Within HSE06+D3, BiTeF in P3m1, #156 is found to have a lattice constant a of 4.166 angstrom, a length of lattice vector c of 5.089 angstrom, a density of 7.719 g/cc, an average nearest-neighbour interatomic distance of 2.681 angstrom, a shortest F–neighbor distance in the first coordination shell of 2.529 angstrom and a longest F bond length in the first coordination shell of 2.529 angstrom.
Within PBEsol, Sr2Mg4Bi3Sb in Amm2, #38 is found to have a maximum zone-centre phonon frequency ω_max of the modelled cell of 283.6 cm-1 and an enthalpy of mixing ΔH_mix from the I4/mmm end members SrMg2Bi2 and SrMg2Sb2 of 0.931 meV per atom.
Au2Br3Cl in Pm, #6 (at a pressure of 8 GPa) was studied in HSE06+D3(BJ) (remark: doubtful: the run may have ended in a false, metastable or unconverged electronic or spin state), where its calculated band gap Eg equals 0.00 eV.
AlHf2Ti in P4/mmm was studied in r2SCAN, where its minimum optical phonon frequency ω_min at the Γ point (imaginary modes negative) equals 89.65 cm-1.
TiIn3 in I4/mmm was studied in AM05, where its average volume per atom equals 20.7 Å3/atom.
Ti2TaWN2 in P4mm, #99 was studied in LDA, where its N(E) within ~0.2 eV of EF equals 0.807 states/eV per atom.
Within PET-OMAD-S (machine-learned potential), Ca3Hf2ZrBi6 in C2/m is found to have a formation energy from the elements of -0.54 eV/atom.
TiV3Rh2Pt2 in Fmmm, #69 was studied in r2SCAN, where its formation energy from the elements equals -0.61 eV/atom.
Within PBEsol, chalcopyrite silver indium selenide in I-42d, #122 ((110) biaxial strain, ε = +1.5%) is found to have an average volume per atom of 27.7 Å3/atom. As measured, unstrained AgInSe2 (I-42d) has a volume of 27.00 Å³/atom (diffraction).
Within r2SCAN, AgCuCdSiSe4 in I-4, #82 is found to have an average volume per atom of 24.0 Å3/atom.
Within r2SCAN, La3Bi6SbAs2 in C2/m (+1% biaxial strain in the (010) plane) (remark: without LO-TO splitting) is found to have a highest phonon wavenumber at q = 0 (without LO–TO splitting) of 136 cm-1.
Within optB88-vdW, Ru3Cu2Al5 in P4/mmm is found to have a calculated band gap Eg of 0.00 eV.